Computed values

Task: estimate the mBEEF result for a (10-10) slab of PdLaMg (P-62m) (t_film = 19.8 Å).
Answer: computed band gap 0.00 eV

Measurements on bulk PbCsCl2Br (alloy, Pnma) find a band gap of 2.88 eV.
Q: What does N12-SX give for a (100) slab of PbCsCl2Br (P4/mbm) (t_film = 7.7 Å)?
A: The computed band gap is 3.75 eV.